DFT results

r²SCAN run on LaCeSn₆ in Fm3̄m finished: volume = 27.0 Å³/atom
r²SCAN run on YCu₄Be in P6̄m2 finished: volume = 14.0 Å³/atom
r²SCAN run on Co₄GaGe₃ in R3 finished: volume = 12.2 Å³/atom
r²SCAN run on LuN in Fm-3m finished: volume = 13.3 Å³/atom [observed: volume = 13.53 Å³/atom (diffraction)]
HSE run on BaMo₃O₁₀ in P2₁/c finished: volume = 14.2 Å³/atom
r²SCAN+rVV10 run on Y₂ON in I4₁/amd finished: volume = 14.1 Å³/atom
r²SCAN run on CoCuAl₂ in Fm3̄m finished: volume = 12.1 Å³/atom
r²SCAN+rVV10 run on ScIrO₄ in P2₁/c finished: volume = 11.1 Å³/atom
r²SCAN run on Ca₂HgAl in Fm3̄m finished: volume = 26.3 Å³/atom
GGA-PBEsol run on Ti₈MoC₆Sb₂ in Cm finished: volume = 13.2 Å³/atom
r²SCAN run on Ta₈Nb₄N₁₁ in R3̄m finished: volume = 11.1 Å³/atom
r²SCAN run on Hf(CO₃)₂ in P2₁/c finished: volume = 12.8 Å³/atom